Calculated properties

ordered Sn0.125Si0.875C (space group P3m1, No. 156) (-2% uniaxial strain parallel to [0001]) was studied in PBEsol, where its frequency of the lowest Γ-point optical mode (negative values denote imaginary frequencies) equals 76.88 cm-1, its ⟨ε∞⟩ equals 7.475, its direction-averaged n(0) equals 2.734 and its birefringence (ne − no) equals 0.059.
Within PBEsol+U, CsKMnF4 (space group I4mm, No. 107) is found to have an electron effective mass of 0.47 mₑ.
WC (space group Fm-3m) was studied in PET-MAD-S 1.6 (machine-learned potential), where its polycrystalline longitudinal elastic wave velocity vl equals 5.664 km s⁻¹, its vt (polycrystal) equals 2.821 km s⁻¹ and its θD from elastic constants equals 432.6 K. In the lab, WC (P-6m2) shows a longitudinal speed of sound of 7.18 km/s (ceramic, 98.5% dense, sound velocity measurement), a transverse speed of sound of 4.4 km/s (ceramic, 98.5% dense, sound velocity measurement) and a Debye temperature of 617 K (from elastic constants, per gram-atom basis, average or preferred value).
Within WC, a two-dimensional crystal of ZrSnSe4 (-1% uniaxial strain along the shortest lattice vector) is found to have a calculated band gap of 0.0 eV.
Within PBE, Sc2CaHfO6 (space group R3, No. 146) is found to have a hole effective mass (harmonic mean over directions) of 2.178 mₑ.
Within PBE, Na2Ba6BiSbO12 (space group R-3, No. 148) is found to have a calculated band gap of 1.9 eV.
CsCu4As3 (space group P4/mmm, No. 123) was studied in LDA (remark: doubtful: it includes the strain energy of another functional's geometry), where its ΔEf equals -0.1 eV atom⁻¹.
Ti4Co7Ge3Si3 (space group R3m, No. 160) (pressure: 2 GPa) was studied in MACE-MPA-0 (machine-learned potential), where its V/N equals 13 Å^3/atom.